HSE06 hybrid DFT run on Pd3Pt3Y2 in #47 finished: calculated band gap = 0.00 eV
WC run on Pt6HfCr in #123 finished: density of states within about 0.2 eV of the Fermi level = 0.978 states/eV per atom, spin polarisation near the Fermi level = 52.55 %, largest spin moment on one atom = 3.151 μB
HSE06 hybrid DFT run on Nb2Ca4O9 in #176 finished: volume = 13.9 Å³ per atom
optB88-vdW run on AlCuHf4 in #123, using the Ti4CuAl cell parameters finished: calculated band gap = 0.00 eV
DFT-LDA run on half-Heusler IrNbGe finished: volume = 17.2 Å³ per atom [experiment: IrNbGe (Pnma): volume = 15.52 Å³/atom (diffraction)]
r2SCAN meta-GGA run on Ta2Cr3 in I4/mmm finished: volume = 14.0 Å³ per atom
r²SCAN-L run on ordered SnSe0.5Te0.5, sheet, both in-plane lattice constants changed by +2.4% finished: ionization potential = 4.46 eV
DFT-LDA run on SnTe2 in #186, -3% isotropic strain within the (0001) plane (remark: doubtful: it relaxed to a cell whose proportions differ from the given one's by over 8%) finished: volume = 28.6 Å³ per atom
GFN1-xTB (tight binding) run on RuO2 in C2/m, +1% biaxial strain in the (001) plane finished: energy relative to the unstrained cell = 1.471 meV/atom, mean in-plane stress, positive in tension = 1.962 GPa
HSE06+D3(BJ) run on C10H24Cu2N4O8 in P-1, at 2 GPa (remark: not the ground state) finished: calculated band gap = 3.35 eV
r2SCAN meta-GGA run on Sc3NiZn2 in P-3m1 finished: density of states within about 0.2 eV of the Fermi level = 0.646 states/eV per atom
DFT-LDA run on Co3CuIn2 in P3m1, at 4.5 GPa finished: net moment = 0.68 μB per atom
r2SCAN meta-GGA run on ZnCr5V6 in #71 finished: density = 7.065 g/cm³, mean distance to the nearest neighbour = 2.497 Å, lattice constant a = 4.085 Å, lattice constant b = 5.845 Å, lattice constant c = 12.42 Å, mean distance from the Zn site to its 14 nearest neighbours = 2.708 Å
DFT (PBEsol) run on CoPtNi2Cu4 in I4mm finished: elastic constant C13 = 178.6 GPa, elastic constant C33 = 239.9 GPa, elastic constant C44 = 108.3 GPa, largest spin moment on one atom = 1.699 μB, Poisson's ratio (Hill average) = 0.349, longitudinal speed of sound in a polycrystal = 5.105 km/s
DFT (PBEsol) run on AlYGeO5 in #55, +3% isotropic strain within the (010) plane finished: energy relative to the unstrained cell = 18.60 meV/atom, mean in-plane stress, positive in tension = 8.927 GPa
DFT (PBEsol) run on Tl4MnHfF12 in R-3m, at 6 GPa finished: calculated band gap = 1.61 eV
PET-OMat-S (machine-learned potential) run on TlKO in #12, +1.6% axial strain in the [100] direction finished: volume = 25.2 Å³ per atom [experiment: unstrained TlKO (C2/m): volume = 23.41 Å³/atom (diffraction)]
r2SCAN meta-GGA run on VCu3 in P63/mmc finished: net moment = 0.00 μB per atom
DFT-LDA run on BiCu2Ba2As in #187, P-6m2 chemical order, 50% hetero-pairs (remark: doubtful: it includes the strain energy of another functional's geometry) finished: energy of formation = -0.63 eV per atom
PBEsol+D3 run on CsKMgPb in Ama2 finished: calculated band gap = 0.00 eV
AM05+U+SOC run on MnCsBr3 in #194, -2% isotropic strain within the (0001) plane (remark: not the ground state) finished: net moment = 1.00 μB per atom
HSE06 hybrid DFT run on K3ClBr2 in #164 finished: volume = 35.3 Å³ per atom
DFT (PBEsol) run on HfTi3O8 in P422 finished: volume = 9.9 Å³ per atom
HSE06 hybrid DFT run on AlSc2YN4 in #47 finished: calculated band gap = 1.22 eV
mBJ run on Ti3Pb2O8 in #12 finished: hole mass (harmonic mean over directions) = 0.720 m_e
SCAN run on C14H8Fe2N6O4S4 in #2, at a pressure of 2 GPa finished: largest spin moment on one atom = 2.674 μB
r²SCAN+SOC run on hexagonal NiSrO3, +0.8% isotropic strain within the (11-20) plane finished: calculated smallest direct gap = 1.847 eV
r2SCAN meta-GGA run on NaC2N3 in Pnma finished: density = 1.821 g/cm³, mean distance to the nearest neighbour = 1.383 Å, lattice constant a = 16.55 Å, lattice constant b = 3.734 Å, lattice constant c = 5.256 Å, mean distance from the Na site to its 2 nearest neighbours = 2.355 Å
MACE-MPA-0 (machine-learned potential) run on Ni4Co3PdGe4 in #156 finished: volume = 12.5 Å³ per atom
HSE06+D3 run on As4Te3S3 in Cm, +2.4% biaxial strain in the (001) plane (remark: doubtful) finished: mean electron mass = 0.28 electron masses
r²SCAN+rVV10 run on HfCrNaTe4 in #8, alternating spin-up and spin-down (010) planes finished: net moment = 0.00 μB per atom
SCAN+rVV10 run on Fe3Al in Fm-3m, +1% biaxial strain in the (111) plane finished: density of states within about 0.2 eV of the Fermi level = 0.940 states/eV per atom, mean Fermi velocity = 2.923 10⁵ m/s, spin polarisation near the Fermi level = -62.76 %, largest spin moment on one atom = 2.572 μB [experiment: unstrained Fe3Al (ordered bcc, Fm-3m): ordered moment = 2.14 μB (for Fe, Fe site with eight Fe neighbours)]